Computed values

nickel(III) fluoride (C2/c), transition: Curie | r2SCAN+U fit to orders, mean field | T$_{C}$^MFA (total-energy mapping): 291 K
RbCrCl$_{3}$ (P4/mbm) | r2SCAN+U+rVV10 fit to orders, mean field | T$_{C}$^MFA (total-energy mapping): 370 K
Pb$_{2}$Mn$_{7}$O$_{9}$ (Imm2), transition: Curie | r2SCAN+U fit to orders | T$_{C}$^MFA (total-energy mapping): 428 K | Curie-Weiss temperature from energy mapping: -990 K | spin-wave bandwidth from exchange constants fitted to magnetic orderings: 81 meV
chromium(III) oxide chloride (Pmmn) | r2SCAN+U+rVV10 fit to orders, mean field | T$_{C}$^MFA (total-energy mapping): 127 K
MnPO4 (C2/c) | r2SCAN fit to orders, mean field | T$_{C}$^MFA (total-energy mapping): 34 K
Ni2FeSbO6 (R3), transition: Curie | r2SCAN+U fit to orders | T$_{C}$^MFA (total-energy mapping): 251 K
Tl$_{3}$Fe$_{2}$Cl$_{9}$ (P6$_{3}$mc), transition: Curie | r2SCAN+U+rVV10 fit to orders | T$_{C}$^MFA (total-energy mapping): 267 K | Curie-Weiss temperature from energy mapping: -353 K | spin-wave bandwidth from exchange constants fitted to magnetic orderings: 26 meV
Cs$_{3}$Co$_{2}$O$_{5}$ (P2$_{1}$/m), transition: Curie | r2SCAN+U fit to orders | T$_{C}$^MFA (total-energy mapping): 1111 K | Curie-Weiss temperature from energy mapping: -1237 K | spin-wave bandwidth from exchange constants fitted to magnetic orderings: 140 meV
RbMnFeF6 (F-43m), transition: Curie | r2SCAN+U fit to orders, mean field | T$_{C}$^MFA (total-energy mapping): 448 K
CrMoBr$_{2}$Cl$_{4}$ (Fdd2), transition: Curie | r2SCAN+U+rVV10 fit to orders | T$_{C}$^MFA (total-energy mapping): 74 K | Curie-Weiss temperature from energy mapping: 74 K | spin-wave bandwidth from exchange constants fitted to magnetic orderings: 23 meV | spin-wave stiffness constant from a fit to the energies of magnetic configurations: 28 meV Å²
rhombohedral lanthanum cobalt manganese oxide, transition: Curie | r2SCAN+U fit to orders, mean field | T$_{C}$^MFA (total-energy mapping): 355 K
NiMnAc$_{2}$O$_{6}$ (R$\bar{3}$), transition: Curie | r2SCAN+U fit to orders, mean field | T$_{C}$^MFA (total-energy mapping): 497 K
MnV$_{3}$O$_{6}$ (P1), transition: Curie | r2SCAN+U fit to orders | T$_{C}$^MFA (total-energy mapping): 255 K | Curie-Weiss temperature from energy mapping: -62 K | spin-wave bandwidth from exchange constants fitted to magnetic orderings: 140 meV
CdVO$_{3}$ (Pnma), transition: Curie | r2SCAN fit to orders | T$_{C}$^MFA (total-energy mapping): 86 K | Curie-Weiss temperature from energy mapping: 86 K | spin-wave bandwidth from exchange constants fitted to magnetic orderings: 73 meV | spin-wave stiffness constant from a fit to the energies of magnetic configurations: 74 meV Å²; vs lab value: Curie-Weiss temperature 46 K (from the magnetic susceptibility, on a polycrystal)
VOF (P41212), transition: Curie | r2SCAN fit to orders, mean field | T$_{C}$^MFA (total-energy mapping): 285 K
chromous fluoride (P2$_{1}$/c) | r2SCAN+U fit to orders, mean field | T$_{C}$^MFA (total-energy mapping): 47 K
BaFeO3 (R3m), transition: Curie | r2SCAN fit to orders | T$_{C}$^MFA (total-energy mapping): 1095 K | Curie-Weiss temperature from energy mapping: -911 K | spin-wave bandwidth from exchange constants fitted to magnetic orderings: 139 meV
NiCoMnF$_{6}$ (P$\bar{3}$1c), transition: Curie | r2SCAN+U fit to orders, mean field | T$_{C}$^MFA (total-energy mapping): 125 K
Cs$_{3}$NiO$_{2}$(SeO$_{3}$) (P$\bar{1}$), transition: Curie | r2SCAN+U fit to orders, mean field | T$_{C}$^MFA (total-energy mapping): 19 K
Cr$_{2}$V$_{3}$Se$_{6}$ (R3), transition: Curie | r2SCAN fit to orders, mean field | T$_{C}$^MFA (total-energy mapping): 703 K
CsCoCrCl$_{6}$ (F$\bar{4}$3m), transition: Curie | r2SCAN+U fit to orders, mean field | T$_{C}$^MFA (total-energy mapping): 226 K
chromic bromide (R$\bar{3}$) | r2SCAN+rVV10 fit to orders, mean field | T$_{C}$^MFA (total-energy mapping): 76 K
Ac2NiCrO6 (C2/m), transition: Curie | r2SCAN+U fit to orders | T$_{C}$^MFA (total-energy mapping): 193 K | Curie-Weiss temperature from energy mapping: 193 K | spin-wave bandwidth from exchange constants fitted to magnetic orderings: 112 meV | spin-wave stiffness constant from a fit to the energies of magnetic configurations: 62 meV Å²
Mg$_{2}$Cr$_{4}$SeS$_{7}$ (R3m), transition: Curie | r2SCAN fit to orders, mean field | T$_{C}$^MFA (total-energy mapping): 198 K